Computed values

Within PET-OMat-S (machine-learned potential), LaNi$_2$ [Fd-3m] (using the HfNi$_2$ cell parameters) (remark: without LO-TO splitting) is found to have a top zone-centre optical mode of 349 1/cm.
Within MACE-MPA-0 (machine-learned potential), Li$_2$TaNbO$_6$ [R3] (remark: without LO-TO splitting) is found to have a top zone-centre optical mode of 877 1/cm.
Within PBEsol, CdO [P4$_2$/mnm] (remark: without LO-TO splitting) is found to have a top zone-centre optical mode of 489 1/cm. When CdO (rocksalt, Fm-3m) is measured, the highest zone-centre phonon is 262 cm⁻¹ (infrared measurements).
elpasolite Cs$_2$LiYCl$_6$ [Fm-3m] was studied in r2SCAN (remark: without LO-TO splitting), where its top zone-centre optical mode equals 283 1/cm.
Within MACE-MPA-0 (machine-learned potential), TiScO$_3$ [R3c] (remark: without LO-TO splitting) is found to have a top zone-centre optical mode of 516 1/cm.
Within PET-OMAD-S (machine-learned potential), RbN$_2$ [I4/mmm] (remark: without LO-TO splitting) is found to have a top zone-centre optical mode of 1928 1/cm.
Within PBE, Cs2RbPb3I9 [P-3m1] (remark: without LO-TO splitting) is found to have a top zone-centre optical mode of 119 1/cm.
Within PBEsol, LiAu$_2$ [P-3m1] (biaxially strained by +1.2% in the (0001) plane) (remark: without LO-TO splitting) is found to have a top zone-centre optical mode of 404 1/cm.
Within PBEsol, IrAl$_3$ [Pm-3m] (remark: without LO-TO splitting) is found to have a top zone-centre optical mode of 375 1/cm.
Bi$_2$O$_2$Se [I4/mmm] (+4.5% strain along the [001] axis, no transverse cell relaxation) was studied in PBEsol (remark: without LO-TO splitting), where its top zone-centre optical mode equals 424 1/cm.
Within PET-OMat-S (machine-learned potential), Ta2W2Mo3 [C2/m] (remark: without LO-TO splitting) is found to have a top zone-centre optical mode of 229 1/cm.
PtCuTe2 [P4/mmm] was studied in PET-OMat-S (machine-learned potential) (remark: without LO-TO splitting), where its top zone-centre optical mode equals 143 1/cm.